Simulation summary

rock-salt NbC in Fm-3m, -0.75% uniaxial strain along [001]
functional: DFT-PBEsol
volume per atom: 11.0 Å3/atom
lab value: unstrained NbC (Fm-3m): volume = 11.16 Å³/atom (diffraction)

hexagonal TaVC2 in No. 187
functional: PET-OMat-S (machine-learned potential)
volume per atom: 12.1 Å3/atom

A15 V3Sn
functional: LAK
volume per atom: 15.7 Å3/atom
lab value: volume = 15.35 Å³/atom (diffraction)

LuTl3 in Pm-3m
functional: PET-OMAD-S (machine-learned potential)
volume per atom: 25.3 Å3/atom
lab value: volume = 25.18 Å³/atom (diffraction)